Computed values

Crystal & Symmetry & Case & Functional & Calculated electronic band gap [eV] & experiment \\
\hline
Bi4SnS4 & C2/m & - & DFT-HSE06 & 0.2 & - \\
Li2HfF6 & P-31m & - & evGW0@r2SCAN & 12.7 & - \\
MgGa & C2/m & ε_[001] = +0.8%, uniaxial & DFT (LDA) & 0.0 & - \\
SnO2 & Fd-3m & - & DFT-r2SCAN & 2.6 & SnO2 (tetragonal, P42/mnm): band gap 3.6 eV \\
Fe4Co3Ni & Pmmm & - & SCAN & 0.0 & - \\
V2PdAuS4 & P-3m1 & - & PBEsol+DMFT & 0.0 & - \\
Sc4PAsBi2 & P2/m & biaxial ε∥ = -1%, (010) plane & r2SCAN+rVV10 & 0.0 & - \\
Ni2FeGaN & P4/mmm & - & DFT-r2SCAN & 0.0 & - \\
copper(II) molybdate (CuMoO4) & C2/c & - & DFT-r2SCAN & 0.6 & - \\
ZnGeTe & P3m1 & - & MS-PBEl & 0.0 & - \\
SRO (SrRuO3) & P2_1/m & - & rSCAN & 0.8 & SrRuO3 (Pnma): band gap 0 eV (a metal, no gap) \\
C4F6 & R-3m & - & HSE06+D3 & 7.7 & - \\